[GGA-PBE] ordered CdS₀.₂Se₀.₈ in R3m: lattice constant a = 4.346 Å, lattice constant c = 53.27 Å
[r²SCAN] Al3As2P in P3m1, Ge substituting for Al (next to 3 As and 1 P), 1 in 12: lattice constant a = 3.973 Å, lattice constant c = 9.701 Å, mean distance from the doped site to its 4 nearest neighbours = 2.468 Å, change in volume per atom = 0.264 %
[GGA-PBEsol] B2 IrAl in Pm3̄m: lattice constant a = 2.993 Å; vs measured: a = 2.988 Å (polycrystal, X-ray diffraction)
[GGA-PBEsol] WMo₅ in P2/m, Ta substitutional on W (TaW), 16.7% Ta-doped: lattice constant a = 2.720 Å, lattice constant b = 4.434 Å, lattice constant c = 7.682 Å, mean distance from the doped site to its 8 nearest neighbours = 2.737 Å, change in volume per atom = 0.271 %
[GGA-PBEsol] Tl₂SbBi in P4/mmm, S substitutional on Bi (SBi), 1 in every 8 substituted: lattice constant a = 4.659 Å, lattice constant c = 5.296 Å, mean distance from the doped site to its 12 nearest neighbours = 3.357 Å, change in volume per atom = -1.697 %
[r²SCAN] SrZn₂P₂ in P3̄m1: lattice constant a = 4.082 Å, lattice constant c = 7.107 Å; vs measured: a = 4.1 Å (powder, Guinier X-ray diffraction)
[PBE+D3(BJ)] 4Ha-niobium(IV) selenide: lattice constant a = 3.426 Å, lattice constant c = 24.48 Å; vs measured: a = 3.449, c = 25.19 Å (layered hexagonal)
[GGA-PBEsol] Pd₆GeSi₂ in P31m: lattice constant a = 6.524 Å, lattice constant c = 3.471 Å